DFT results

CaSnO3 (calcium stannate) [No. 12], (131) facet by r²SCAN => surface energy σ 0.72 J/m^2
Cs2BeTe2 [No. 72] by r2SCAN+rVV10 => elongation of the equilibrium crystal shape 1.19, flatness of the crystal's equilibrium form 1.15, proportion of the equilibrium particle surface occupied by the dominant facet type 30 %, ⟨γ⟩_Wulff 0.229 J/m^2, formation energy of a 5 nm nanoparticle -0.928 eV per atom, ECS sphericity 0.91
YAl3N4 [No. 8], interstitial H atom (H(i)) by r²SCAN => H binding energy (one added atom) -1.20 eV, effective volume of one added hydrogen atom 8.2 Å^3, change in total magnetization of the cell upon insertion of one H atom 1 Bohr magnetons
CuCdAlS3 [No. 8], vanadium at the Al position by the study of a defect (r2SCAN, against HSE06's band edges) => ΔH_f of the defect at E_F = E_VBM + E_g/2 in its most favorable growth limit 0.55 eV
calcite-type magnesium carbonate by r²SCAN => shear modulus of elasticity 72 GPa, modulus of elasticity in tension 179 GPa; vs measured: shear modulus = 67.93 GPa (calcite type, 298 K, Hill average from measured single-crystal stiffnesses, ultrasonic pulse), Young's modulus = 169.7 GPa (magnesite)
ZnIn4P4S [No. 160], interstitial Ca atom (Ca(i)) by a hydrogen-like model (on r2SCAN's band mass) (remark: a hydrogen-like estimate) => position of the defect's donor level below E_CBM 0.01 eV, deepest defect energy level (above the VBM or below the CBM, whichever is closer) 0.04 eV
La17BiSc6O36 [P1] by HSE => heat of formation -3.47 eV per atom
Pd4SnSb(001) surface [No. 62] by r²SCAN => surface energy σ 1.03 J/m^2
Sc3Sb2S(10-12) surface [No. 164] by r²SCAN => workfunction 3.68 eV
Sr11MgV24O72 [No. 6] by r²SCAN => mass per unit volume 4.18 g/cc, decomposition energy (negative if stable) 12 meV/atom, cohesive energy E_c 5.93 eV per atom
In5Bi [No. 2], nonmagnetic calculation by r²SCAN => heat of formation 0.00 eV per atom
Ca2HfO4 [No. 61] by r²SCAN => ⟨γ⟩_Wulff 1.16 J/m^2, proportion of the equilibrium particle surface occupied by the dominant facet type 30 %, flatness of the crystal's equilibrium form 1.032, elongation of the equilibrium crystal shape 1.1, ECS sphericity 0.90, formation energy of a 5 nm nanoparticle -3.359 eV per atom
Ba6RhAu3 [P21/c] by r²SCAN => magnetic moment 0.00 μ_B/atom
GaTe (gallium telluride) [No. 166] by r2SCAN+D4 => bulk modulus K 25 GPa; vs measured: GaTe (C2/m): bulk modulus = 36.1 GPa (high-pressure diffraction)
Nd5GaSe4 [No. 87] by r2SCAN+rVV10 => volume 26.9 Å³/atom
Hf4O(010) surface [No. 64] by r2SCAN+rVV10 => workfunction 3.81 eV
ordered Ga0.5Al0.5As0.5P0.5 [No. 160] by an optimally tuned hybrid (PBE-based, with a spin-orbit correction) => theoretical E_g^dir − E_g (optimally tuned hybrid) 0.23 eV
Mn3(PO4)2 [P21/c] by r2SCAN+U => heat of formation -2.43 eV per atom; vs measured: Mn3(PO4)2 (phase not stated): formation enthalpy = -771 kcal/mol (298 K, precipitated)
SrFe2O6 [P-31m] by r2SCAN+U => heat of formation -1.62 eV per atom
cuspidine-type Gd4Ga2O9 by r2SCAN (on a learned potential's structures, which DFT didn't relax again where its forces were small, with any size correction from that potential's own relaxations) => lowest energy barrier for long-range migration of interstitial Cu 0.742 eV
Zr3GeO8 [I-42m] by GGA-PBEsol => volume 10.9 Å³/atom; vs measured: volume = 10.91 Å³/atom (diffraction)
Y7Pt2Se2 [No. 44] by r²SCAN => mass per unit volume 6.90 g/cc, decomposition energy (negative if stable) 18 meV/atom, cohesive energy E_c 5.39 eV per atom, DOS at E_F 0.72 per eV per atom
Ca23CuHf4O32 [Cm] by r2SCAN0 => theoretical band gap 4.49 eV
PaVO5 [No. 15] by r2SCAN (on a learned potential's structures, which DFT didn't relax again where its forces were small, with any size correction from that potential's own relaxations) => lowest energy barrier for long-range migration of interstitial Cu 0.328 eV
ordered HgSe0.25S0.75 [No. 31] by r2SCAN+rVV10 => magnetic moment 0.00 μ_B/atom
(NH4)8(TeBr5F)(TeBr6)3 [P4mm] by HSE06+D3 => theoretical band gap including spin-orbit coupling 2.24 eV, mass per unit volume 3.54 g/cc, decomposition energy (negative if stable) 4 meV/atom
ScHf7O16 [No. 225] by r2SCAN0 => magnetic moment 0.04 μ_B/atom
hafnium tin carbide MAX phase(0001) surface [No. 194] by r²SCAN => surface energy σ 1.91 J/m^2
Ag2BeGeSe4 [No. 121] by G0W0@r2SCAN (with r2SCAN's spin-orbit coupling added) => theoretical smallest direct gap from G0W0 with spin-orbit coupling 0.85 eV, theoretical minimum direct gap minus fundamental gap from G0W0 with spin-orbit coupling 0.00 eV
SrCaGe [No. 129] by G0W0@r2SCAN (with r2SCAN's spin-orbit coupling added) => theoretical smallest direct gap from G0W0 with spin-orbit coupling 1.16 eV, theoretical minimum direct gap minus fundamental gap from G0W0 with spin-orbit coupling 0.06 eV
CaV2O6 (calcium metavanadate) [No. 12] by r²SCAN => depth of the in-gap state of the self-trapped hole 1.40 eV, hole self-trapping energy 0.50 eV, depth of the self-trapped hole level on O 1.40 eV
InF [Pbcm], F vacancy by the study of a defect in HSE06 (with r2SCAN+rVV10's lattice and size correction) => HSE06 acceptor ionisation energy of the defect, measured from the top of the valence band 0.75 eV, ΔE between deepest V_anion level and nearest band edge (HSE06) 0.15 eV, donor level below the CBM (HSE06) 0.15 eV